DFT results

At the GGA-PBEsol level, Ca3S2Se (P-3m1, #164) shows a lowest optical phonon at the zone centre (negative if imaginary) of 111.3 cm⁻¹, a mean electronic relative permittivity of 5.442, a long-wavelength refractive index (mean over directions) of 2.333 and a birefringence (extraordinary less ordinary index) of -0.006.
In experiments on BiSeI (Pnma), the volume is 32.34 Å³/atom (293 K, diffraction). At the rVV10 level, BiSeI (P21/m, #11) shows a volume of 36 Å³ per atom.
According to PBEsol+D3(BJ), wurtzite MgSe (remark: without LO-TO splitting) has a highest zone-center phonon of 301 cm⁻¹.
In experiments on unstrained S (orthorhombic S8, Fddd), the highest zone-centre phonon is 470 cm⁻¹ (powder, Raman). At the r2SCAN+D3(BJ) level, S (P3221) (-0.75% uniaxial strain along [0001]) (remark: without LO-TO splitting) shows a highest zone-center phonon of 508 cm⁻¹.
At the HSE06 level, AlGa5Sb4As2 (P3m1, #156) shows an elastic constant C33 of 122.0 GPa, an elastic constant C44 of 32.19 GPa, a Poisson's ratio (Hill average) of 0.241, a Vickers hardness (empirical estimate) of 5.156 GPa, a longitudinal speed of sound in a polycrystal of 4.426 km/s and a transverse speed of sound in a polycrystal of 2.584 km/s.
According to PET-MAD-S 1.6 (machine-learned potential), HgPb3Te4 (P4/mmm, #123) (remark: without LO-TO splitting) has a highest zone-center phonon of 112 cm⁻¹.
At the GLLB-SC level, Sc2SrTe4 (P2/m, #10) shows a hole mass (harmonic mean over directions) of 0.312 m_e.
According to LDA, Mo2P3 (P-6m2, #187) (under biaxial strain of +2.25% in the (0001) plane) has a density of states within about 0.2 eV of the Fermi level of 0.206 states/eV per atom, an energy relative to the unstrained cell of 12.34 meV/atom and a mean in-plane stress, positive in tension of 5.808 GPa.